LAK gives CoV [Pm-3m] a cell volume per atom of 12.8 Å3/atom. When unstrained CaF2 (fluorite, Fm-3m) is measured, the smallest direct gap is 11.7 eV (single crystal, Γ15-Γ1 interband transition, above exciton peak, reflection spectra). DFT (PBEsol) gives CaF2 [Fm-3m] (on the lattice of CdF2) a computed lowest direct band-gap energy E_dir of 7.589 eV. PET-MAD-S 1.6 (machine-learned potential) predicts that CuAlBr4 [I-4] has an E_form of -1.12 eV per atom. DFT (PBEsol) gives LaLuO8V2 [I-4m2] (remark: doubtful) a direction-averaged hole mass mh (harmonic mean) of 1.568 m0. HSE12 predicts that LaScRh [P4/nmm] has a computed energy gap of 0.00 eV. As measured, CaO2 (Pna21) has a = 7.103, b = 3.594, c = 5.926 Å (synchrotron powder X-ray diffraction, on the paper's own axes). As measured, unstrained CaO2 (I4/mmm) has a density of 3.23 g/cm³. r2SCAN meta-GGA predicts that CaO2 [Pna21] ((001) biaxial strain, ε = -1%) has an a of 6.966 Å, a unit-cell parameter b of 3.545 Å, a lattice constant c of 5.964 Å, a mass density of 3.251 g cm⁻³, a mean nearest-neighbor separation of 1.780 Å and a shortest Ca nearest-neighbour distance of 2.356 Å. HSE06 hybrid DFT gives BaNiZnAl2 [I4mm] a computed energy gap of 0.00 eV. HSE06 hybrid DFT predicts that NbSiTi [I4/mmm] (lattice parameters set to HfTiSi values) has a computed energy gap of 0.00 eV. DFT-LDA gives GeHfO4 [Cmmm] a computed lowest direct band-gap energy E_dir of 1.499 eV. r2SCAN meta-GGA predicts that ordered In0.5Ga0.5Sb [P3m1] has a cell volume per atom of 32.1 Å3/atom. SevenNet-l3i5 (machine-learned potential) gives BaBiMoO6 [P312] a cell volume per atom of 17.6 Å3/atom. SG4 predicts that FH2K3 [Immm] (at 3 gigapascals) has a cell volume per atom of 18.6 Å3/atom. r2SCAN meta-GGA predicts that Bi2GeSb2Te7 [P-3m1] (remark: doubtful: it includes the strain energy of another functional's geometry) has an E_form of -0.16 eV per atom. DFT-LDA gives Sn2Cd2Se3Te [Pm] a DOS near EF (about ±0.2 eV) of 0.110 states/eV per atom. MS1 predicts that Si [Ia-3] (-1% biaxial strain in the (111) plane) has a strain energy of 2.617 meV atom⁻¹ and an average in-plane normal stress (+ tensile, − compressive) of -2.284 GPa. HSE06 hybrid DFT predicts that O6PbPtSb [P312] has an incompressibility of 122 GPa. PET-OMat-S (machine-learned potential) predicts that AgBrI5Na2Y [P1] has a cell volume per atom of 39.7 Å3/atom. r2SCAN meta-GGA gives IrSr2Zn [Amm2] an E_form of -0.30 eV per atom. r2SCAN meta-GGA gives AlRu3Ti4 [P4/mmm] an electron-phonon resistivity at 300 K of 61.2 μΩ·cm. DFT (PBEsol) gives Na2PdS2 [Immm] (remark: without LO-TO splitting) a highest phonon wavenumber at q = 0 (without LO–TO splitting) of 326 cm^-1. HSE12 gives Mg3N2 [P63/mmc] (-0.75% biaxial strain in the (0001) plane) (remark: without LO-TO splitting) a highest phonon wavenumber at q = 0 (without LO–TO splitting) of 698 cm^-1. r²SCAN+D3(BJ) gives SeTe2 [R3m] (remark: without LO-TO splitting) a highest phonon wavenumber at q = 0 (without LO–TO splitting) of 204 cm^-1. r²SCAN-L gives Ti5VC6 [P-3m1] (remark: doubtful: it includes the strain energy of another functional's geometry) an E_form of -0.94 eV per atom. HSE06 hybrid DFT gives S2Se2Sn7Te3 [R-3m] (lattice parameters set to Pb7S2Se2Te3 values) a computed lowest direct band-gap energy E_dir of 0.220 eV.